compound	symmetry	system	theory	remark	result	measured
tetragonal ordered Zr0.5Ti0.5Cu	No. 99	-	DFT (LDA)	-	total magnetic moment per atom 0.00 Bohr magnetons per atom	-
Mg2PBr	R3m	-3% biaxial strain in the (11-20) plane	GLLB-SC	-	average electron effective mass 0.28 m₀	-
trigonal ordered In0.375Al0.625Sb	No. 156	-	PET-MAD-S 1.6 (machine-learned potential)	-	stiffness matrix element C44 19.59 GPa; Poisson's ratio (Hill) 0.283; Vickers hardness (empirical model) 3.705 GPa; aggregate compressional wave velocity VP 4.112 km s⁻¹; aggregate shear-wave velocity VS 2.262 km s⁻¹; Debye temperature (elastic) 237.8 K	-
cubic MoFe2Al	No. 225	-	MACE-MPA-0 (machine-learned potential)	not the ground state	B0 212 GPa	-
monoclinic Li4RuIrO6	No. 5	-	DFT-PBEsol	doubtful: it includes the strain energy of another functional's geometry	E_f -1.53 eV per atom	-
trigonal Ti2C	No. 166	-	DFT-PBE	-	E_f -0.69 eV per atom	-
tetragonal SrPdO2	No. 123	-	DFT-PBE	-	volume 14.6 Å3/atom	-
hexagonal ordered W0.5Mo0.5S2	No. 187	-	rev-vdW-DF2	-	calculated band gap 0.90 eV	W0.5Mo0.5S2 (alloy, P63/mmc): band gap = 1.4 eV (photoluminescence at ambient conditions)